First-principles data

## Ru<sub>3</sub>NbO<sub>8</sub> (space group Cmmm), biaxially strained by +2% in the (100) plane, cell otherwise fixed
DFT-PBE results
near-Fermi-level density of states (DOS, window half-width ≈ 0.4 eV): 0.574 states/eV per atom
mean biaxial stress (tension positive): 10.13 GPa

## GaTlMg<sub>10</sub> (space group C2), ε<sub>biax</sub> = -1.5% in the (001) plane
LAK results
near-Fermi-level density of states (DOS, window half-width ≈ 0.4 eV): 0.340 states/eV per atom
mean biaxial stress (tension positive): -1.111 GPa

## Ga<sub>2</sub>In<sub>4</sub>As<sub>3</sub>Sb<sub>3</sub> (space group Amm2), +4.5% [100]/[010] shear strain
DFT-PBE results
near-Fermi-level density of states (DOS, window half-width ≈ 0.4 eV): 0.332 states/eV per atom
strain energy E<sub>s</sub>: 4.794 meV per atom
shear stress σ<sub>s</sub>: 1.286 GPa

## InSrGe (space group Pnma), in the unit cell of SrInSn
DFT-PBEsol results
near-Fermi-level density of states (DOS, window half-width ≈ 0.4 eV): 0.383 states/eV per atom

## NiPdPtFe (space group Pmm2)
DFT-PBE results
near-Fermi-level density of states (DOS, window half-width ≈ 0.4 eV): 0.965 states/eV per atom
spin polarization ratio near the Fermi energy: -53.07 %
maximum local spin moment: 3.155 μB

## BiIn<sub>3</sub>Pd<sub>8</sub> (space group P-6m2), in the unit cell of Ni<sub>8</sub>In<sub>3</sub>Bi
DFT-PBEsol results
near-Fermi-level density of states (DOS, window half-width ≈ 0.4 eV): 0.359 states/eV per atom

## Ta<sub>2</sub>ZrC<sub>3</sub> (space group P-3m1), ε<sub>biax</sub> = +2.4% in the (0001) plane
LAK results
near-Fermi-level density of states (DOS, window half-width ≈ 0.4 eV): 0.259 states/eV per atom

## ReWS<sub>4</sub> (space group P2<sub>1</sub>/m), at 6 GPa
r²SCAN+rVV10 results
near-Fermi-level density of states (DOS, window half-width ≈ 0.4 eV): 0.258 states/eV per atom

## silver ferrite (AgFeO<sub>2</sub>) (space group C2/m), in the unit cell of NaFeO<sub>2</sub>
DFT-PBEsol results
near-Fermi-level density of states (DOS, window half-width ≈ 0.4 eV): 0.736 states/eV per atom
maximum local spin moment: 3.150 μB

## WZr<sub>3</sub>Ge<sub>3</sub>Si<sub>5</sub> (space group P2), +4.5% [010]/[100] shear strain
DFT-PBE results
near-Fermi-level density of states (DOS, window half-width ≈ 0.4 eV): 0.290 states/eV per atom
strain energy E<sub>s</sub>: 9.841 meV per atom
shear stress σ<sub>s</sub>: 4.312 GPa

## AlBP2 (space group C2/m)
DFT-r2SCAN results
near-Fermi-level density of states (DOS, window half-width ≈ 0.4 eV): 0.079 states/eV per atom

## VNbAs2Cl2 (space group P2/m)
DFT (LDA) results
near-Fermi-level density of states (DOS, window half-width ≈ 0.4 eV): 0.495 states/eV per atom
maximum local spin moment: 1.231 μB

## Fe<sub>6</sub>NbGe<sub>6</sub> (space group P6/mmm)
vdW-DF-cx results
near-Fermi-level density of states (DOS, window half-width ≈ 0.4 eV): 0.959 states/eV per atom
spin polarization ratio near the Fermi energy: -40.65 %
maximum local spin moment: 1.327 μB
experiment: ordered moment 2.05 μB (for Fe, 2 K, powder neutron diffraction)

## thiospinel tricobalt tetrasulfide, uniaxial strain ε = +0.75% along [001]
DFT-PBEsol results
near-Fermi-level density of states (DOS, window half-width ≈ 0.4 eV): 0.599 states/eV per atom
strain energy E<sub>s</sub>: 0.330 meV per atom
applied uniaxial stress (σ > 0 for tension): 1.174 GPa

## Ru<sub>8</sub>La<sub>3</sub>B<sub>6</sub> (space group Fmmm), +5.4% [100]/[001] shear strain
BLYP results
near-Fermi-level density of states (DOS, window half-width ≈ 0.4 eV): 0.657 states/eV per atom

## ordered Zr<sub>0.25</sub>Hf<sub>0.5</sub>Ti<sub>0.25</sub>Se<sub>2</sub> (space group C222)
DFT-PBE results
near-Fermi-level density of states (DOS, window half-width ≈ 0.4 eV): 0.223 states/eV per atom

## Ti<sub>2</sub>NbHf<sub>3</sub>N<sub>6</sub> (space group C2/m)
optB88-vdW results
near-Fermi-level density of states (DOS, window half-width ≈ 0.4 eV): 0.439 states/eV per atom

## MoV<sub>3</sub>Se<sub>6</sub>Te<sub>2</sub> (space group Pm)
rev-vdW-DF2 results
near-Fermi-level density of states (DOS, window half-width ≈ 0.4 eV): 0.569 states/eV per atom
spin polarization ratio near the Fermi energy: -13.63 %
maximum local spin moment: 0.832 μB

## Pd<sub>3</sub>Co<sub>5</sub>Si<sub>2</sub>Ge<sub>2</sub> (space group Pmm2)
DFT-r2SCAN results
near-Fermi-level density of states (DOS, window half-width ≈ 0.4 eV): 0.601 states/eV per atom
spin polarization ratio near the Fermi energy: -10.03 %
maximum local spin moment: 1.394 μB

## TiVSi4 (space group P2/c), -1% uniaxial strain along [100]
DFT-r2SCAN results
near-Fermi-level density of states (DOS, window half-width ≈ 0.4 eV): 0.355 states/eV per atom
strain energy E<sub>s</sub>: 1.005 meV per atom
applied uniaxial stress (σ > 0 for tension): -2.498 GPa

## W2TiRuO8 (space group Pm), +1.5% biaxial strain in the (001) plane
DFT-PBE results
near-Fermi-level density of states (DOS, window half-width ≈ 0.4 eV): 0.433 states/eV per atom
strain energy E<sub>s</sub>: 4.165 meV per atom
mean biaxial stress (tension positive): 3.924 GPa

## Nb<sub>3</sub>Ag<sub>2</sub>S<sub>6</sub>Te (space group Amm2)
DFT (LDA) results
near-Fermi-level density of states (DOS, window half-width ≈ 0.4 eV): 0.398 states/eV per atom

## ordered IrNi<sub>3</sub>Ge<sub>0.5</sub>Si<sub>1.5</sub> (space group Pm)
AM05 results
remark: doubtful: the average over energy may be far from the value at the Fermi level itself, and can even change the other way
near-Fermi-level density of states (DOS, window half-width ≈ 0.4 eV): 0.437 states/eV per atom

## Ta5MoC6 (space group C2/m)
optB88-vdW results
near-Fermi-level density of states (DOS, window half-width ≈ 0.4 eV): 0.359 states/eV per atom

## ordered MoSe<sub>0.5</sub>Te<sub>1.5</sub> (space group Pm), ε<sub>biax</sub> = +1% in the (001) plane
DFT (LDA) results
near-Fermi-level density of states (DOS, window half-width ≈ 0.4 eV): 0.361 states/eV per atom
strain energy E<sub>s</sub>: 2.519 meV per atom
mean biaxial stress (tension positive): 1.647 GPa

## B<sub>13</sub>N<sub>2</sub> (space group R-3m), at 8 GPa
SCAN results
near-Fermi-level density of states (DOS, window half-width ≈ 0.4 eV): 0.170 states/eV per atom

## hexagonal Laves phase Os<sub>2</sub>Y
DFT (LDA) results
near-Fermi-level density of states (DOS, window half-width ≈ 0.4 eV): 0.913 states/eV per atom

## AlTiIn<sub>4</sub>As<sub>5</sub>P (space group Cm)
DFT-PBE results
remark: doubtful
near-Fermi-level density of states (DOS, window half-width ≈ 0.4 eV): 0.288 states/eV per atom
spin polarization ratio near the Fermi energy: 77.28 %

## FeW (space group Cmmm), uniaxial strain ε = +1% along [001]
DFT-PBEsol results
near-Fermi-level density of states (DOS, window half-width ≈ 0.4 eV): 0.813 states/eV per atom
maximum local spin moment: 1.933 μB
strain energy E<sub>s</sub>: 1.072 meV per atom
applied uniaxial stress (σ > 0 for tension): 2.569 GPa

## pyrite-type palladium disulfide
r²SCAN+rVV10 results
near-Fermi-level density of states (DOS, window half-width ≈ 0.4 eV): 0.541 states/eV per atom

## MoTiN<sub>2</sub> (space group P-6), uniaxial strain ε = +2% along [11-20]
DFT (LDA) results
remark: doubtful
near-Fermi-level density of states (DOS, window half-width ≈ 0.4 eV): 0.246 states/eV per atom

## GaB<sub>5</sub>N<sub>4</sub>P<sub>2</sub> (space group P3m1)
r²SCAN+D3(BJ) results
near-Fermi-level density of states (DOS, window half-width ≈ 0.4 eV): 0.181 states/eV per atom